When the Bi$_{6}$PbO$_{12}$(001) surface (P$\bar{1}$) is calculated with r2SCAN, the surface formation energy is 0.24 J/m².

When SnPb$_{3}$ (Pm$\bar{3}$m) is calculated with r²SCAN+rVV10, the enthalpy of formation is 0.06 eV/atom.

We ran r2SCAN on Zn$_{6}$MgCa$_{3}$N$_{6}$F$_{2}$ (R3m) and found that its enthalpy of formation is -1.06 eV/atom.

We ran HSE06 on ThBiLa$_{3}$O$_{4}$Te (P4/nmm) and found that its theoretical band gap E$_{g}$ is 0.88 eV.

When monoclinic NaSbS2 (C2/c) is calculated with r²SCAN+rVV10, the G-modulus is 17 GPa and the modulus of elasticity in tension is 43 GPa.

In experiments on ZrTiO4 (alloy, Pbcn), the Young's modulus is 161 GPa (impulse excitation on ceramics of several porosities). We ran r2SCAN on zirconium titanate (ZrTiO$_{4}$) (C2) and found that its G-modulus is 44 GPa and its modulus of elasticity in tension is 122 GPa.

We ran r²SCAN+U on V$_{2}$LiKSi$_{4}$O$_{12}$ (C2/m) and found that its B$_{0}$ is 79 GPa.

When SrMgZnSb2 (P3m1) is calculated with r2SCAN, the enthalpy of formation is -0.77 eV/atom.

When Ta$_{2}$HfMg$_{3}$Nd$_{2}$La$_{2}$Ba$_{2}$O$_{18}$ (P$\bar{3}$) is calculated with r2SCAN, the mean atomic volume is 13.0 Å³/atom.

We ran r2SCAN on the (01$\bar{1}$2) face of lithium metaborate (LiBO$_{2}$) (R$\bar{3}$m) and found that its E$_{vac}$ − E$_{VBM}$ is 7.37 eV.

When ThMn$_{2}$LaTe$_{8}$ (P4mm) (wavelength: 633, thickness: 10) is calculated with r²SCAN+rVV10, from the optical spectrum, the intraband plasma energy ħω_p is 4.52 eV.

When the PtPd$_{2}$Ta(114) surface (I4/mmm) is calculated with r2SCAN, the WF is 4.68 eV.

When ZnBeSb$_{4}$ (P4$_{1}$) (temperature: 600, bands: hse06, carriers: electrons, doping: 19) is calculated with r²SCAN's bands fitted to HSE06's (with spin-orbit coupling), the HSE06 band gap of the underlying bands, including spin–orbit coupling is 1.07 eV.

We ran r2SCAN on Al$_{4}$Ag$_{7}$Ni$_{3}$Co$_{2}$Ge$_{2}$ (P4/mmm) (remark: the magnetic order is undecided) and found that its magnetic moment per atom is 0.09 μB/atom.

We ran r2SCAN on Mn$_{2}$CuTe$_{3}$ (Imm2) and found that its largest site-resolved magnetic moment is 4.31 Bohr magnetons, its magnetization is 0.60 T, its magnitude of the spin polarisation P at the Fermi energy is 100 % and its energy by which FM order is favored over the best competing order is 34 meV per magnetic atom.

When the MoTiC$_{2}$(001) surface (I4$_{1}$/amd) is calculated with r2SCAN, the surface formation energy is 1.32 J/m².

When cobalt metatitanate (CoTiO$_{3}$) (R3c) is calculated with r2SCAN, the B$_{0}$ is 196 GPa.

We ran r²SCAN, of the electrons alone, at long wavelengths on Hf2(CN2)F6 (P4/mbm) and found that its real part of the refractive index is 1.653 and its birefringence is 0.394.

When Rb3CuO2F2 (Immm) is calculated with r²SCAN+rVV10, the magnetic moment per atom is 0.00 μB/atom.

We ran r²SCAN+U on NaFePtO4 (Pmc21) and found that its B$_{0}$ is 157 GPa.

When Rh3Ga7 (Im-3m) is calculated with r2SCAN, the B$_{0}$ is 114 GPa.

When the Cu$_{4}$Pd$_{4}$Ba$_{5}$(0001) surface (R$\bar{3}$m) is calculated with r²SCAN+rVV10, the WF is 2.69 eV.

When Ag$_{3}$GeF$_{7}$ (Cm) is calculated with r2SCAN, the mean atomic volume is 13.9 Å³/atom.

We ran Boltzmann equation in r²SCAN on WBe$_{3}$N$_{4}$ (P$\bar{4}$3m) (temperature: 300) and found that its r2SCAN direction-averaged lattice thermal conductivity κ$_{L}$ at 300 K is 54.5 W/m-K, its κ$_{lat}$ along the lowest-conductivity axis (T = 300 K, BTE, r²SCAN) is 54.47 W/m-K, its ratio of κ$_{L}$ in the most conductive direction to that in the least conductive at 300 K (Boltzmann transport, r²SCAN) is 1.00, its mean ratio of phonon line width to phonon frequency at 300 K (DFT-BTE, r2SCAN) is 0.44 % and its relative coherence contribution to the lattice thermal conductivity at 300 K (BTE, r2SCAN) is 0.64 %.